Benchmark for ThPt4Ge12 (Im-3)

### Lattice constant a
| source | value | notes |
|---|---|---|
| r2SCAN | 8.627 Å | calculated |
| lab | 8.593 Å | powder, 300 K, X-ray diffraction |
| lab | 8.593 Å | filled skutterudite |

### Band gap
| source | value | notes |
|---|---|---|
| PBE | 0.00 eV | calculated |
| r2SCAN | 0.00 eV | calculated |
| lab | 0 eV | a metal, no gap |

### Debye temperature
| source | value | notes |
|---|---|---|
| r2SCAN | 231 K | calculated |
| lab | 260 K | polycrystal, calorimetric, T^3 term of the normal-state heat capacity below 6 K |